Computed values

compound  space group  case  expt.  functional  remark  result
Nb₄Mn  I4/m  -  -  PET-OMat-S (machine-learned potential)  -  G_H 28.03 GPa; Hill-averaged Young's modulus 79.91 GPa; stiffness matrix element C11 222.3 GPa; stiffness matrix element C12 166.0 GPa; stiffness matrix element C13 139.9 GPa; stiffness matrix element C33 269.4 GPa
Ti₂Rh  I4/mmm  -  -  LAK  doubtful: the average over energy may be far from the value at the Fermi level itself, and can even change the other way  density of electronic states g(E) within roughly 0.2 eV on either side of the Fermi level 0.426 states/eV per atom
Pb₄HgS₅  R3̄m  -  -  r2SCAN meta-GGA  without LO-TO splitting  highest-frequency Γ mode without LO–TO splitting 240 cm^-1
CuAu-ordered In₀.₅Ga₀.₅P  -  -  -  DFT-LDA  -  formation energy -0.29 eV/atom
Ba₂AgAuSb₂  Pc  -0.5% uniaxial strain along [100]  -  r2SCAN meta-GGA  -  cell volume per atom 31.6 Å³/atom
NiAu3  P63/mmc  -  -  HSEsol  -  density of electronic states g(E) within roughly 0.2 eV on either side of the Fermi level 0.330 states/eV per atom
Pb3Hg2Se5  R3m  -  -  optB88-vdW  -  calculated band gap E_g 0.28 eV
MgCdZnO₃  P3m1  -  -  r2SCAN meta-GGA  -  effective mass of electrons 0.23 mₑ
KRhS₂  P3̄m1  -  -  DFT-LDA  doubtful: it includes the strain energy of another functional's geometry  formation energy -0.93 eV/atom
D022 TaNi₃  -  -2.4% biaxial strain in the (100) plane  -  HSE06 hybrid DFT  without LO-TO splitting  highest-frequency Γ mode without LO–TO splitting 269 cm^-1
A-type La₂O₃  -  -  La2O3 (Ia-3): volume = 18.62 Å³/atom (diffraction)  r2SCAN meta-GGA  -  cell volume per atom 16.4 Å³/atom
GaS  R-3m  -  GaS (3R rhombohedral R-3m): highest zone-centre phonon = 362 cm⁻¹ (film, Raman)  HSE06+D3  without LO-TO splitting  highest-frequency Γ mode without LO–TO splitting 371 cm^-1
ordered AlTeBr₀.₂₅Cl₀.₂₅I₀.₅  P1  -  -  rVV10  -  effective mass of electrons 0.35 mₑ
NiAs-type BaO  -  -2% biaxial strain in the (11-20) plane  unstrained BaO (NaCl type, Fm-3m): smallest direct gap = 3.98 eV (single crystal, 2 K, direct gap at X point)  HSE06 hybrid DFT  -  calculated E_g^dir 3.796 eV; strain energy E_s 6.959 meV/atom; mean in-plane stress σ_∥ (positive = tensile) -2.731 GPa
Ge₂Si  P3̄m1  -1.5% biaxial strain in the (0001) plane  -  PET-MAD-S 1.6 (machine-learned potential)  -  cell volume per atom 21.4 Å³/atom
Cs₂WO₂S₂  C2/c  -  -  DFT-LDA  doubtful: it includes the strain energy of another functional's geometry  formation energy -1.79 eV/atom
ordered In₀.₅Al₀.₅P₀.₂₅As₀.₇₅  R3m  -  -  GFN1-xTB (tight binding)  -  cell volume per atom 23.9 Å³/atom
alpha-VIr  -  -1.2% uniaxial strain along [010]  -  AM05  -  density of electronic states g(E) within roughly 0.2 eV on either side of the Fermi level 0.656 states/eV per atom; mean magnitude of the group velocity on the Fermi surface 2.769 10⁵ m/s
ordered RbIn₀.₅Ga₀.₅H₂  Amm2  -  -  r2SCAN meta-GGA  -  cell volume per atom 21.9 Å³/atom
ordered AlP₀.₅As₀.₅  I4̄2d  -  -  evGW0@PBEsol  -  calculated band gap E_g 2.26 eV
SnSi₂  I4̄m2  at 6 GPa  -  r2SCAN meta-GGA  -  change in cell volume -6.789 %
Ge₄RuP₄  P1  +1.5% biaxial strain in the (001) plane  -  HSE06 hybrid DFT  -  maximum distance from P to its first-shell neighbors 2.416 Å; strain along the (001) plane normal -0.929 %
Na3F2Cl  P-3m1  -  -  PET-MAD-S 1.6 (machine-learned potential)  -  compression modulus 41 GPa
Cu₂GeS₂Se  Imm2  -0.5% biaxial strain in the (001) plane  -  r2SCAN meta-GGA  -  unit cell dimension a 3.811 Å; lattice parameter b 11.21 Å; c 5.410 Å; mass per unit volume 4.928 g/cc; mean nearest-neighbour (NN) spacing 2.277 Å; distance from germanium to the closest atom in its first coordination shell 2.222 Å